Computed values

Within GGA-PBE, YRu2 (P63/mmc) is found to have a magnetic moment of 0.00 μ_B/atom.
trigonal Ca₂LaN₂ (P3̄m1) was studied in phonons alone in PBEsol, at 300 K, where its electron MFP at room temperature equals 21.7 nm.
tetragonal K₂TlTe₆ (I4/mmm) was studied in r2SCAN+rVV10, from the optical spectrum, where its Drude plasma frequency equals 6.80 eV.
hexagonal ThPd₅ (P6̄2m) was studied in r²SCAN, where its ΔEf equals -0.69 eV per atom.
trigonal LiRhSe₂ (P3̄m1) was studied in r²SCAN, where its low-frequency dielectric constant equals 20.0.
rhombohedral Hg₃Ge (R3̄m) (wavelength: 633, thickness: 10) was studied in PBE, from the optical spectrum, where its Drude plasma frequency equals 4.19 eV.
TaNbSn (I4/mmm) was studied in r²SCAN, where its volume equals 19.9 Å^3/atom.
Within a calculation of effective masses (r2SCAN on HSE06's structure, without spin-orbit coupling), tetragonal CuInSi₂As₄ (I4̄) is found to have a direction-averaged hole mass of 0.41 m0, an electron density-of-states effective mass of 0.32 m0, an electron effective mass in the lightest direction of 0.16 m0, an effective electron mass mn* in the direction of largest mass of 0.24 m0, an interband spacing to the next-higher band at the electron band edge of 0.48 eV and a density of states effective mass of holes mdh of 0.51 m0.
Within r²SCAN, orthorhombic Tl₂Cu₂TiTe₄ (C222) is found to have a r2SCAN-calculated ε_inf of 11.21.
Within r2SCAN with independent particles and HSE06's gap, where absorption reaches 1 per μm, monoclinic Hg₃TiGeF₁₀ (P2₁) (remark: by direct transitions alone, 0.07 eV above the indirect gap) is found to have an optical absorption edge taken at α = 1 μm⁻¹ of 3.43 eV.
tetragonal Cu₂ZrSI₄ (I4/m) was studied in r2SCAN, of the electrons alone, at long wavelengths, where its Δn equals 0.205 and its refractive index equals 2.947.
Ba2Pb2Al2O7 (P-3m1) was studied in HSE, where its magnetic moment equals 0.00 μ_B/atom.
Within r²SCAN, cubic RbPtAs (P2₁3) is found to have a ΔEf of -0.61 eV per atom.
Within r²SCAN, monoclinic FeMo₂S₄ (C2/c) is found to have an effective mass of electrons of 2.99 m0.
Within r²SCAN, KAsH2 (C2) is found to have a Debye-averaged speed of sound of 1.98 km/s, a highest acoustic velocity v_max over all propagation directions of 3.60 km/s, a minimum sound velocity over all directions of 1.39 km/s, a characteristic acoustic impedance of the polycrystalline material of 7.1 MRayl and a minimum lattice thermal conductivity at room temperature (Cahill model) of 0.47 W/(m·K).
cubic LiGeSb (F4̄3m) was studied in r²SCAN, where its photon-energy span of the hyperbolic band equals 0.00 eV, its chroma √(a*² + b*²) equals 0.00, its CIE 1976 lightness (L*) equals 97, its redness (a*) equals 0.00, its b* equals 0.00 and its smallest eigenvalue of the plasma frequency tensor equals 3.28 eV.
MgVO(PO4)F2 (Aea2) was studied in r²SCAN, where its volume equals 11.8 Å^3/atom.
Li2UO4 (C2/m) (temperature: 300) was studied in r²SCAN, where its largest principal value of the r2SCAN BTE lattice thermal conductivity tensor at room temperature equals 19.27 W/(m·K), its minimum over directions of the r2SCAN lattice thermal conductivity (LTC) at room temperature equals 3.72 W/(m·K), its κph anisotropy (most conductive over least conductive direction) at room temperature in r2SCAN equals 5.2, its κL (avg., isotopically pure, 300 K, r2SCAN-BTE) equals 9.72 W/(m·K), its mean phonon Γ/ω (r2SCAN, 300 K) equals 2.0 % and its proportion of heat-carrying phonon scattering due to four-phonon interactions in an r2SCAN BTE calculation at room temperature equals 5 %.
monoclinic KGa₂I₃Br₄ (Cm) was studied in r2SCAN+rVV10, where its D_calc equals 3.91 g/cm^3, its energy above the lowest-energy combination of other phases equals 54 meV atom⁻¹ and its E_coh equals 2.70 eV per atom.
Within r2SCAN+rVV10, LiHS (Ama2) is found to have a theoretical min. direct gap of 3.86 eV.
Within r2SCAN, from the Fermi surface, tetragonal CuW₃O₉ (P4/mmm) is found to have an average unscreened plasma frequency of 3.97 eV.
Within r2SCAN+rVV10, hexagonal PtTe (P6₃/mmc) is found to have a photon-energy span of the hyperbolic band of 0.00 eV, a chroma √(a*² + b*²) of 14, a CIE 1976 lightness (L*) of 87, a redness (a*) of -8, a b* of 12 and a smallest eigenvalue of the plasma frequency tensor of 6.33 eV.
Within r²SCAN, rhombohedral Pb₂PoSe (R3̄m) is found to have a D_calc of 8.81 g/cm^3, an energy above the lowest-energy combination of other phases of 20 meV atom⁻¹ and an E_coh of 3.08 eV per atom.
Within r2SCAN+rVV10, trigonal PbCl₂ (P3̄m1) is found to have a low-frequency dielectric constant of 19.9. When PbCl2 (C23, Pnma) is measured, the static permittivity is 33.5 (at 5 MHz).
Within r²SCAN, tetragonal NiZn₃ (I4/mmm) is found to have a r2SCAN resistivity of a square wire of width 8 nm at room temperature of 19.5 μΩ cm.
orthorhombic Ca₂Pd₂CuGe₃ (Amm2) was studied in r²SCAN, where its theoretical Eg equals 0.00 eV.
Within r²SCAN, YPt3Ge (P4mm) is found to have a ΔEf of -0.98 eV per atom.
tetragonal Li₂TlBi₂ (I4mm) was studied in r2SCAN+rVV10, where its D_calc equals 8.43 g/cm^3, its energy above the lowest-energy combination of other phases equals 76 meV atom⁻¹, its E_coh equals 2.40 eV per atom and its electronic DOS g(EF) equals 0.36 per eV per atom.
sulvanite Cu₃NbS₄ (P4̄3m) (temperature: 600, bands: hse06, carriers: electrons, doping: 21) was studied in r2SCAN's bands fitted to HSE06's (with spin-orbit coupling), where its HSE06+SOC band gap of the bands used equals 2.59 eV.
Within GGA-PBEsol, cubic Pd₆Tl₂B (Fm3̄m) is found to have a D_calc of 12.80 g/cm^3 and an electronic DOS g(EF) of 0.42 per eV per atom.
monoclinic Hg₂CdCl₄ (C2/m) was studied in HSE06+D3, where its volume equals 25.8 Å^3/atom.
Within r2SCAN+rVV10, rhombohedral RbGeBr₃ (R3m) is found to have a volume of 33.7 Å^3/atom. Experimentally, RbGeBr3 (Pna21) has a volume of 34.80 Å³/atom (diffraction).